Computed values

* zinc-blende AlP [F4̄3m, no. 216], uniaxial [001] strain of +1%: PET-OMAD-S (machine-learned potential) volume per atom 21 Å³/atom
* cubic TaW [Pm3̄m, no. 221]: PET-OMAD-S (machine-learned potential) polycrystalline shear modulus in the Voigt-Reuss-Hill approximation 59.06 GPa, isotropic Young's modulus in the Voigt–Reuss–Hill (VRH) scheme 163.3 GPa, maximum zone-centre vibrational frequency of the computational cell 200.5 cm-1, mixing energy relative to W and Ta in the Im3̄m structure -74.39 meV/atom, Poisson's ratio from the Hill-averaged bulk and shear moduli 0.383, polycrystalline longitudinal elastic wave velocity vl 4.120 km/s
* InBP2 [P-4m2]: PET-OMAD-S (machine-learned potential) elastic constant C44 76.26 GPa, Poisson's ratio from the Hill-averaged bulk and shear moduli 0.268, empirically predicted hardness HV 8.329 GPa, polycrystalline longitudinal elastic wave velocity vl 6.258 km/s, isotropic aggregate VS 3.524 km/s, Debye temperature from elastic constants 449.3 K
* gamma-CuTi: PBEsol E_f -0.1 eV atom⁻¹; vs experimental value: formation enthalpy = -22.25 kJ/mol (calorimetry)
* rock-salt HfN [Fm3̄m, no. 225], (110) in-plane biaxial strain of -3.6%, no out-of-plane cell relaxation: PBEsol D(E) averaged from about 0.2 eV below to about 0.2 eV above EF 0.275 states/eV per atom, Fermi velocity averaged over the Fermi surface 11.49 10⁵ m/s, intraband plasma frequency ωp (isotropic average) 9.753 eV, direction-averaged ρλ 6.197 10⁻¹⁶ Ω m², E_strained − E_unstrained 67.95 meV/atom, average in-plane stress (tensile positive) -29.10 GPa; vs experimental value: HfN (Fm-3m): plasma energy = 7.3 eV (film, 295 K, Drude-Lorentz fit to published optical spectra)
* NaCl-type BrLi: PBEsol Poisson's ratio from the Hill-averaged bulk and shear moduli 0.229, polycrystalline longitudinal elastic wave velocity vl 3.871 km/s, isotropic aggregate VS 2.294 km/s, Debye temperature from elastic constants 279.7 K; vs experimental value: Poisson's ratio = 0.255 (NaCl structure, polycrystal, 298 K, Voigt-Reuss-Hill average of single-crystal constants, from single-crystal elastic constants), longitudinal speed of sound = 3.621 km/s (isotropic speed), transverse speed of sound = 2.072 km/s (NaCl structure, polycrystal, derived from elastic constants and density, VRH average), Debye temperature = 340 K
* A15 Mo3Ga [Pm-3n]: PBEsol a-axis lattice constant 4.912 Å, mass per unit volume 10.02 g/cm^3, mean nearest-neighbour (NN) spacing 2.528 Å; vs experimental value: a = 4.943 Å (β-W type)
* PbAg2S2 [P-3m1]: PET-OMat-S (machine-learned potential) polycrystalline shear modulus in the Voigt-Reuss-Hill approximation 17.66 GPa, isotropic Young's modulus in the Voigt–Reuss–Hill (VRH) scheme 47.80 GPa, elastic constant C11 79.88 GPa, elastic constant C12 44.85 GPa, elastic constant C13 41.83 GPa, elastic constant C33 73.66 GPa
* bcc Ta, at a pressure of 4 GPa: r²SCAN D(E) averaged from about 0.2 eV below to about 0.2 eV above EF 1.238 states/eV per atom, Fermi velocity averaged over the Fermi surface 6.274 10⁵ m/s
* tetragonal Mg₃STe₂ [I4̄m2, no. 119]: LDA (remark: doubtful: it includes the strain energy of another functional's geometry) E_f -1.0 eV atom⁻¹
* cubic BiK₃ [Fm3̄m, no. 225]: SevenNet-0 (machine-learned potential) volume per atom 42 Å³/atom; vs experimental value: BiK3 (P63/mmc): volume = 45.17 Å³/atom (diffraction)
* rhombohedral AlInO₃ [R3m, no. 160]: r²SCAN CBM effective mass 0.29 m0
* cubic ordered Zn₀.₂₅Cd₀.₇₅O [Pm3̄m, no. 221]: PET-OMAD-S (machine-learned potential) (remark: doubtful: the cell and its end members may not have kept one structure) ΔE_mix vs. Fm3̄m CdO and Fm3̄m ZnO 69.99 meV/atom
* rock-salt SSc, biaxially strained by +2% in the (111) plane: PBEsol (remark: doubtful) phonon contribution to the basal-plane electrical resistivity at 300 K 33.38 μΩ-cm; vs experimental value: unstrained SSc (Fm-3m): resistivity = 20 μΩ cm (300 K)
* trigonal ordered Cd₀.₅Zn₀.₅Se [P3m1, no. 156]: PBEsol elastic constant C33 105.8 GPa, elastic constant C44 16.79 GPa, Poisson's ratio from the Hill-averaged bulk and shear moduli 0.344, polycrystalline longitudinal elastic wave velocity vl 3.871 km/s, isotropic aggregate VS 1.886 km/s, Debye temperature from elastic constants 215.1 K
* NbRuRhAl [P4mm]: r²SCAN volume per atom 15 Å³/atom